Computed values

When FeSbTe (P21/c) (+2.25% uniaxial strain along [100]) is calculated with HSE06 hybrid DFT, the calculated energy band gap is 0.7 eV.

We ran rSCAN on Ga4PAs3 (Amm2) and found that its calculated energy band gap is 1.2 eV. Measurements on Ga4PAs3 (alloy, F-43m) find a band gap of 1.72 eV (film, photoluminescence).

When LiH3N3C3Se3Cl (R3m) (at 8 GPa) is calculated with PBEsol+D3(BJ), the calculated energy band gap is 0.4 eV.

We ran TM on Zr4N2SbS (P-6m2) and found that its calculated energy band gap is 0.0 eV.

When zinc metastannate (ZnSnO3) (I4/mcm) is calculated with GGA-PBEsol, the calculated energy band gap is 0.5 eV. In the lab, ZnSnO3 (phase not stated) shows a band gap of 3.5 eV (1e+20 carriers per cm³).

When TaReGe (P-62m) (lattice parameters set to TaCrGe values) is calculated with HSE06 hybrid DFT, the calculated energy band gap is 0.0 eV.

When C4H4N8 (P21/c) (at 0.5 GPa) is calculated with BEEF-vdW, the calculated energy band gap is 2.4 eV.

When orthorhombic ZnSiN2 (Pna21) (+1.8% shear strain between [100] and [010]) is calculated with DFT-LDA, the calculated energy band gap is 3.4 eV.

We ran B3LYP on KRbNaHoF6 (P4_2/mmc) and found that its calculated energy band gap is 6.7 eV.

We ran rVV10 on C3H12GaN (R3m) (external pressure of 6 GPa) and found that its calculated energy band gap is 5.1 eV.

When Ba2WO5 (Pnma) is calculated with HSE06 hybrid DFT, the calculated energy band gap is 4.3 eV. When it is measured, the band gap is 3.9 eV (powder, UV-vis diffuse reflectance).

We ran r2SCAN meta-GGA on Ba2Cu2BiAs (P-6m2) (at 1 GPa) and found that its calculated energy band gap is 0.0 eV.

When MnCo2Ir2ZnGa2 (P4mm) is calculated with HSE06 hybrid DFT, the calculated energy band gap is 0.0 eV.

We ran r2SCAN meta-GGA on Hf2ZrMoN2 (Amm2) and found that its calculated energy band gap is 0.0 eV.

When CrB-type manganese monoboride (+1.6% equibiaxial strain in (010)) is calculated with HSE06 hybrid DFT, the calculated energy band gap is 0.0 eV. Experiment gives unstrained MnB (Pnma) a band gap of 0 eV (a metal, no gap).

We ran GW (G₀W₀@r2SCAN) on orthorhombic AgCNS (Pnnm) (-1% uniaxial strain along [001]) and found that its calculated energy band gap is 3.9 eV. As measured, AgCNS (C2/c) has a band gap of 3.4 eV (powder, nanostructure, diffuse reflectance).

When LaScPtPdZn4 (Amm2) is calculated with DFT-LDA, the calculated energy band gap is 0.0 eV.

We ran MS1 on YLuN2 (P-3m1) (external pressure of 4 GPa) and found that its calculated energy band gap is 0.3 eV.

When TiMo2TaO8 (P-6m2) is calculated with HSE06 hybrid DFT, the calculated energy band gap is 0.0 eV.

We ran DFT-LDA on RhIn3 (P42/mnm) (at 6 GPa) and found that its calculated energy band gap is 0.0 eV.

When SiSn (P4122) (+5.4% shear strain between [100] and [001]) is calculated with rVV10, the calculated energy band gap is 0.0 eV.

When NaCa2Ga4 (Immm) is calculated with optPBE-vdW, the calculated energy band gap is 0.0 eV.

We ran GGA-PBEsol on ScMnPb (Pnma) and found that its calculated energy band gap is 0.0 eV.

We ran GGA-PBEsol on Mo3AgO8 (C2/m) and found that its calculated energy band gap is 0.0 eV.